Calculated properties

PBEsol predicts that Ca4Zn2N2AsP (Pm, no. 6) has a formation energy of -0.94 eV atom⁻¹.
HSE06 predicts that AgZnNbO4 (I-4) (+1.5% biaxial strain in the (001) plane) has a lattice strain perpendicular to the (001) planes of -2.071 %.
revTPSS predicts that CsLiZrF6 (P312) (-1.5% biaxial strain in the (0001) plane) has a hole conductivity effective mass (directional harmonic mean) of 2.503 m_e.
r²SCAN predicts that MgH2 (Fm-3m) has a Poisson's ratio (Hill) of 0.335.
LDA gives SnBi2ZrO6 (R3, no. 146) (strained +1.5% in shear between [0001] and [1-100]) a calculated minimum direct band gap of 1.935 eV.
HSE06 predicts that WRuCoSi3 (Pmm2, no. 25) has a mean density of states in a window of roughly ±0.2 eV centred on EF of 0.278 states/eV per atom.
PET-OMat-S (machine-learned potential) predicts that Pt2NiGe (Fmmm, no. 69) has an average volume per atom of 14.2 Å³/atom.
M06-2X predicts that Rb2K2CdP2 (R-3m, no. 166) has a calculated E_gap of 2.75 eV.
rev-vdW-DF2 gives C8H6O4 (P-1, no. 2) (P = 4 GPa) an average volume per atom of 8.0 Å³/atom. In the lab, C8H6O4 (P-1) at ambient pressure shows a volume of 9.85 Å³/atom (298 K, diffraction).
r²SCAN gives SrMg4O5 (C2/m) an average volume per atom of 11.2 Å³/atom.
PET-OMat-S (machine-learned potential) predicts that cubic barium disilicide ((001)-plane biaxial strain: -1.2%) has an average volume per atom of 25.6 Å³/atom. When unstrained BaSi2 (P-3m1) is measured, the volume is 25.20 Å³/atom (diffraction).
SevenNet-l3i5+D3(BJ) (machine-learned potential) predicts that C8H20AsLiO4 (C2/c, no. 15) (P = 12 GPa) has an average volume per atom of 5.8 Å³/atom.